First-principles data

formula	space group	case	experimental value	method	volume per atom [Å³ per atom]
body-centered tetragonal In	-	-	volume 26.02 Å³/atom (diffraction)	HSE06 hybrid DFT	27
ZnGa2Se4	P-42m	-	-	HSE06 hybrid DFT	24
InGa2AlSb4	I-4	-	-	MS-B86bl	31
YScIn2N4	Cmmm, #65	-	-	MACE-MPA-0 (machine-learned potential)	13
epsilon-FeSi-type NiSi	-	-	NiSi (Pnma): volume 12.15 Å³/atom (diffraction)	DFT (PBEsol)	11
Y4HfRu	P4/mmm	-	-	r2SCAN+rVV10	27
CsRbCd2As2	P-3m1, #164	-	-	r2SCAN meta-GGA	34
CdMg2OTe2	C222, #21	-	-	DFT (PBEsol)	22
Sn3SeS5	P3m1, #156	biaxially strained by -0.75% in the (0001) plane	-	HSE06+D3(BJ)	22
YZr3	Pmm2, #25	-	-	DFT (PBEsol)	24
W2N	P6_3/mmc, #194	biaxially strained by +0.8% in the (0001) plane	-	DFT (PBEsol)	12
Mo2IrNiCu2Al2	P-4m2, #115	-	-	r2SCAN meta-GGA	13